Simulation summary

[r²SCAN+D3(BJ)] In5AlP6 [Cm]: calculated E_g = 1.4 eV
[HSE06@PBE] GaN5O14 [I-4], +4.5% (001) biaxial strain: calculated E_g = 3.7 eV
[DFT-LDA] Ti2VSnSe8 [P-3m1], -1.2% (0001) biaxial strain: calculated E_g = 0.0 eV
[HSE06@PBE] cubic ZnTe: calculated E_g = 1.9 eV [measured: band gap = 2.25 eV (zinc blende)]
[TPSS] hexagonal ReB2 [P63/mmc]: calculated E_g = 0.0 eV
[HSE06@PBE] GeSe, sheet, isotropic in-plane strain of -1.5%: calculated E_g = 1.0 eV
[DFT-LDA] BaSrHf2O6 [P4/mmm], +1.5% (110) biaxial strain: calculated E_g = 3.3 eV
[r2SCAN meta-GGA] Ti2CO2 [I-4m2]: calculated E_g = 1.2 eV
[HSEsol] Pb2O3 [P21/c], +2.4% strain applied along the [100] axis: calculated E_g = 1.9 eV
[HSE06@PBE] CaSnO3 [Pm-3m], using the PbSnO3 cell parameters: calculated E_g = 3.0 eV [measured: unstrained CaSnO3 (Pnma): band gap = 4.6 eV (powder, diffuse reflectance)]
[DFT (PBEsol)] TiMoH [Cm], -3% strain applied along the [001] axis: calculated E_g = 0.0 eV
[HSE06 hybrid DFT] SnSe2 [I-42d]: calculated E_g = 2.2 eV [measured: SnSe2 (P-3m1): band gap = 1.0 eV (n-type)]
[TPSS] Ag4PdNiSn2 [P-4m2]: calculated E_g = 0.0 eV
[DFT (PBE)] BaRu2As2 [I4/mmm], at 20 GPa: calculated E_g = 0.0 eV
[GW (G0W0@PBEsol)] LaYAl2O6 [R32]: calculated E_g = 6.9 eV
[DFT (PBE)] SrCeCuO4 [I4mm], at 10 GPa: calculated E_g = 0.0 eV
[DFT (PBE)] ScLuIn2O6 [I-42m]: calculated E_g = 1.7 eV
[r2SCAN meta-GGA] HfZrGe2O8 [C222]: calculated E_g = 3.3 eV
[HSE06 hybrid DFT] cubic CdSe [F-43m]: calculated E_g = 1.2 eV [measured: band gap = 1.7 eV (zincblende, 300 K)]
[DFT (PBE)] CdAlS2Cl [P2/m]: calculated E_g = 1.4 eV
[DFT (PBEsol)] AuCuAl4 [Cccm], uniaxially strained by +2.4% along [100], zero transverse strain: calculated E_g = 0.0 eV
[PBEsol+D3(BJ)] trigonal Se, +0.8% (10-10) biaxial strain: calculated E_g = 0.0 eV [measured: unstrained Se (hexagonal (grey, metallic), P3121): band gap = 1.79 eV (300 K)]
[DFT (PBEsol)] V2WMo [Fm-3m]: calculated E_g = 0.0 eV
[HSE06@PBE] BaSnZr2O6 [P4/mmm], using the PbSnZr2O6 cell parameters: calculated E_g = 4.3 eV